First-principles data

| Compound | Space group | System | Method | Remark | Result | experimental value |
|---|---|---|---|---|---|---|
| orthorhombic YGaS₂H₂ | Pmm2, #25 | - | PET-MAD-S 1.6 (machine-learned potential) | - | atomic volume 13.8 Å³/atom | - |
| MnFeNi4O8 | F-43m | - | PBE+U | - | largest atomic spin magnetic moment 4.230 μB | - |
| trigonal ZrTaWN₃ | P3m1, #156 | at p = 5 GPa | rVV10 | - | electronic DOS in a window of about ±0.2 eV centered on the Fermi energy 0.442 states/eV per atom | - |
| tetragonal ordered Hf₀.₅Zr₀.₅O₂ | P4̄m2, #115 | -0.8% uniaxial deformation along [001] | HSE06@PBE | - | computed minimum direct energy gap 6.333 eV | - |
| Ti2Ge2TeO | P4mm | - | GGA-PBEsol | doubtful: it includes the strain energy of another functional's geometry | formation enthalpy -0.73 eV atom⁻¹ | - |
| rhombohedral ordered InP₀.₈Sb₀.₂ | R3m, #160 | biaxially strained by +1% in the (112̄0) plane | GGA-PBEsol | - | lattice parameter c 52.73 angstrom; density ρ 4.960 g/cm³; mean NN distance 2.580 angstrom; shortest bond length from Sb to its first coordination sphere 2.730 angstrom; maximum distance from Sb to its first-shell neighbors 2.836 angstrom; (112̄0) out-of-plane strain -0.817 % | - |
| orthorhombic ordered Sn₀.₁Si₀.₄Ge₀.₅ | Imm2, #44 | - | SCAN | - | atomic volume 22.6 Å³/atom | - |
| rhombohedral PtFe | R3̄m, #166 | - | PET-OMat-S (machine-learned potential) | - | atomic volume 14.1 Å³/atom | PtFe (P4/mmm): volume = 13.80 Å³/atom (diffraction) |
| cubic CdSc₂O₄ | Fd3̄m, #227 | - | MACE-MPA-0+D3(BJ) (machine-learned potential) | - | formation enthalpy -3.04 eV atom⁻¹ | - |
| ScInP2 | P4/mmm | - | rVV10 | - | formation enthalpy -0.64 eV atom⁻¹ | - |
| rutile-type silicon dioxide | - | - | HSE06@PBE | - | computed minimum direct energy gap 7.156 eV | optical gap = 8.75 eV (single crystal, 290 K, optical absorption threshold) |
| orthorhombic ordered PtGe₀.₅Si₀.₅ | Pmc2₁, #26 | - | GGA-PBEsol | - | electronic DOS in a window of about ±0.2 eV centered on the Fermi energy 0.252 states/eV per atom | - |